First-principles data

According to rev-vdW-DF2, a two-dimensional (2D) nanosheet of rhombohedral GeSiO3 (space group R-3) (layer count 2) has a mean distance to the closest neighbouring atom of 1.827 Å, a z_max − z_min of the atomic positions of 10.71 Å and an average interlayer spacing of 6.639 Å. According to PET-OMat-S (machine-learned potential), monoclinic Al6PSb5 (space group Pm) has a formation enthalpy of -0.19 eV atom⁻¹. At the PBE+D3(BJ) level, a neutral Bi-on-Sb antisite in a sheet of SnBiSbS4 (28-atom cell) shows a calculated max. energy gap near EF of 0.760 eV and a calculated E_LUMO − E_HOMO of 0.760 eV. At the revPBE level, a (11-20) slab of hexagonal VSnH (space group P-6m2) (film thickness 8.1 Å) shows a calculated band gap of 0.00 eV. According to PW91, a (110) slab of B2 iron rhodium (film thickness 10.5 Å) has a calculated band gap of 0.00 eV. According to vdW-DF-C09, a two-dimensional (2D) nanosheet of molybdic oxide-II (space group P2_1/m) (1 layer thick) has an EA of 6.42 eV. When MoO3 (Pnma) is measured, the electron affinity is 6.4 eV. At the DFT (r2SCAN) level, a two-dimensional (2D) nanosheet of monoclinic ordered GeS0.5Se0.5 (space group P2_1/m) (layer count 4) shows an E_vac − E_VBM of 4.87 eV. Experiment gives GeS0.5Se0.5 (alloy, Pnma) an ionisation energy of 5.6 eV (XPS). At the DFT (PBEsol) level, Sn substituting for P (site 1 of 2) in Al3InGa2P3As3 (space group Cm) (1 in 9) shows a substitution energy of 2.12 eV. At the DFT (PBEsol) level, a (11-20) slab of rhombohedral ZrVWC2 (space group R3m) (film thickness 9.3 Å) shows a work function φ of 3.55 eV. At the DFT (r2SCAN) level, cubic Hf3InN4 (space group Pm-3m) (remark: doubtful) shows a density of states N(E) averaged over approximately EF ± 0.4 eV of 0.329 states/eV per atom. At the DFT-LDA level, a neutral B vacancy in a sheet of BN (boron nitride) (N-rich case, periodic cell with 32 atoms) (remark: doubtful: it includes the strain energy of another functional's geometry) shows an E_f of 7.43 eV. According to DFT (PBE), monoclinic ordered In0.6Ga0.4P0.6As0.4 (space group Cm) (remark: doubtful: the gap is so narrow that the bands may be inverted) has a directionally averaged hole effective mass (harmonic mean) of 0.052 m_e. According to DFT (r2SCAN), a (010) slab of monoclinic GeCSi6 (space group Cm) (film thickness 9.1 Å) has an E_vac − E_VBM of 5.04 eV. According to DFT (PBEsol), a (110) slab of L10 FeNi (film thickness 5.2 Å) has a surface energy per unit area of 2.75 J m-2. At the PBE+D3(BJ) level, a neutral As-on-Zn antisite defect in rhombohedral K4ZnAs2 (space group R-3m) (supercell of 28 atoms) shows a net magnetic moment of the simulation cell (spin only) of 1 μB and a maximum atom-resolved spin moment of 0.394 μB. According to DFT (PBEsol), a S-for-C substitution (next to 4 Nb and 2 Sc) in monoclinic Sc2Nb2BC (space group Cm) (1 out of 4) (remark: doubtful: it includes the strain energy of another functional's geometry) has a substitution energy of -1.68 eV. At the SevenNet-l3i5 (machine-learned potential) level, a Te-for-P substitution in orthorhombic YAlPAs (space group Pmm2) (1 out of 8) shows a substitution energy of -0.29 eV. According to DFT (PBEsol), rhombohedral ordered CdS0.8Te0.2 (space group R3m) has a bulk modulus of 56 GPa. According to SevenNet-l3i5 (machine-learned potential), a neutral Ge vacancy (site 4 of 5) in triclinic Ge5C (space group P-1) (Ge-rich case, periodic cell with 24 atoms) has an E_f of 0.74 eV. At the BLYP level, a neutral Te-on-Nb antisite defect in hexagonal NbWTe4 (space group P-6m2) (pure-element reservoirs, 24-atom supercell) (remark: doubtful: it includes the strain energy of another functional's geometry) shows an E_f of 3.90 eV. At the PBE+D3(BJ) level, a (11-20) slab of rhombohedral Al2AsBi (space group R3m) (film thickness 6.4 Å) (remark: doubtful: it includes the strain energy of another functional's geometry) shows a surface energy per unit area of 0.66 J m-2. According to DFT (PBEsol), In substituting for Si (site 2 of 2) in SiC (space group Cmc21) (under +2% of biaxial strain in the (11-20) plane, 6.25% In) (remark: doubtful) has a calculated max. energy gap near EF of 1.500 eV. In the lab, undoped SiC (3C) shows a band gap of 2.3 eV (indirect; same value listed for 0 K and room temperature). According to DFT (PBEsol), Mg2ZnO3 (space group Immm) has a length of lattice vector a of 2.997 Å, a lattice constant b of 4.229 Å, a lattice parameter c of 8.970 Å, a ρ of 4.733 g/cm^3, a mean distance to the closest neighbouring atom of 2.103 Å and an avg. distance from Zn to its 6 NNs of 2.133 Å. At the RPBE level, a (010) slab of monoclinic zirconium oxide (film thickness 5.2 Å) shows a calculated band gap of 2.44 eV. Experimentally, bulk ZrO2 (P21/c) has a band gap of 5.3 eV.